Simulation summary

- Ca2WO5 (P21/c): DFT-r2SCAN modulus of rigidity 63 GPa, modulus of elasticity in tension 161 GPa
- Mg3ZnO4 (Pmmm): DFT-r2SCAN modulus of rigidity 116 GPa, modulus of elasticity in tension 284 GPa
- Bi₅La₃O₈I₄Br₄ (Cmm2): r2SCAN+rVV10 formation energy from the elements -1.95 eV/atom
- Hf₂CaLi₂N₄ (R3̄m): DFT-HSE06 calculated energy band gap 2.04 eV
- Pd₆La₂Si (R3̄m), (0001) facet: RPBE (remark: on (0001), C next to Pd, O to La and Pd) DFT-RPBE energy of side-by-side CO₂ dissociation products 1.03 eV
- V₂NiF₁₂ (R3̄): optB86b-vdW crystallographic density D_x 3.50 g/cm³, ΔE vs. competing phases -16 meV atom⁻¹
- Hf₅N₆H₂ (P3̄m1), (0001) facet: DFT-r2SCAN workfunction 2.00 eV
- Sn₂NaI₅ (Cmcm): a fit to the RPA's screening (on r2SCAN's bands) screening parameter 1.02 Å⁻¹
- HgGa2S3Cl2 (Amm2): r2SCAN+rVV10 formation energy from the elements -0.87 eV/atom
- Li3Cu2Al5S10 (P21): DFT-r2SCAN stabilisation energy of the self-trapped hole relative to the delocalised hole 0.12 eV, depth of the in-gap state of the self-trapped hole 0.32 eV
- ZrTh₃Li₈Te₁₂ (P2): DFT-r2SCAN crystallographic density D_x 5.65 g/cm³, ΔE vs. competing phases 9 meV atom⁻¹, energy of cohesion 3.90 eV/atom
- PtPdSb₂Se₂ (Pca2₁), (100) facet: r2SCAN+rVV10 workfunction 4.77 eV
- ordered In₀.₅Ga₀.₅N (Pmc2₁): DFT-r2SCAN V/N 13.3 A^3/atom
- TaAg₃Te₄ (P4̄3m), (310) facet: DFT-r2SCAN (remark: may be polar) surface energy per unit area 0.41 J/m^2
- Zn6Sc5N9 (R-3m), neutral N vacancy: DFT-r2SCAN total magnetic moment change ΔM upon vacancy formation 1 μ_B
- Cu16Cd8ThSi7Te32 (P-42m): HSEsol V/N 27.8 A^3/atom
- Zn2TiO4 (R-3): DFT-HSE06 calculated smallest direct gap 5.07 eV, crystallographic density D_x 4.14 g/cm³, ΔE vs. competing phases 14 meV atom⁻¹ [lab value: Zn2TiO4 (cubic inverse spinel, Fd-3m): optical gap 3.44 eV (direct Tauc plot, phase assigned within multiphase powder, diffuse reflectance Tauc plot); Zn2TiO4 (spinel, Fd-3m): density 5.295 g/cm³ (X-ray density)]
- Pt₃Si (C2/m): DFT-PBEsol V/N 14.6 A^3/atom
- anatase (TiO₂): r2SCAN+rVV10 formation energy from the elements -3.37 eV/atom [lab value: formation enthalpy -945 kJ/mol, or -3.2647 eV/atom (anatase, 298 K)]
- Cu₂YLaO₂Se₂ (P4mm), (103) facet: DFT-r2SCAN surface energy per unit area 0.76 J/m^2
- Th₃C₄As (I222): r2SCAN+rVV10 formation energy from the elements -0.58 eV/atom
- Ni₂PrSb₂ (P4/nmm), (103) facet, nonmagnetic calculation: DFT-r2SCAN workfunction 4.09 eV
- GeSi2 (Cmcm): the study of doping limits (r2SCAN, against HSE06's band edges) p-type doping limit above the VBM -1.56 eV, n-type doping limit below the conduction band minimum -0.91 eV
- BaLiTeI (P3̄m1): r2SCAN+rVV10 crystallographic density D_x 4.30 g/cm³, ΔE vs. competing phases 59 meV atom⁻¹, energy of cohesion 3.63 eV/atom
- BiB₃O₆ (Pca2₁): DFT-HSE06 calculated energy band gap 5.44 eV [lab value: BiB3O6 (C2): band gap 4.55 eV (single crystal)]
- Cd₃Ag₂Mg₃Ca₄As₈ (P3m1): DFT-r2SCAN modulus of rigidity 29 GPa, modulus of elasticity in tension 74 GPa
- SnAl₂S₄ (Cccm): r2SCAN+rVV10 calculated energy band gap 2.19 eV
- Sn₃Mg₂Se₇S (P2₁3), (100) facet: r2SCAN+rVV10 ionization potential 6.04 eV
- NbLi₂NaSi₄O₁₂ (P2₁), (001) facet: DFT-r2SCAN ΔE_ads(H₂O) with the XC functional of this run -0.49 eV
- RuHf₁₆Zn₁₅O₄₈ (P1), (101) facet: DFT-r2SCAN (remark: may be polar) surface energy per unit area 1.47 J/m^2
- GaSeBr (P3m1): r2SCAN+D4 V/N 27.5 A^3/atom
- AlF₃ (R3̄): DFT-HSE06 calculated smallest direct gap 9.87 eV [lab value: AlF3 (R-3c): band gap 11.0 eV (approximate value)]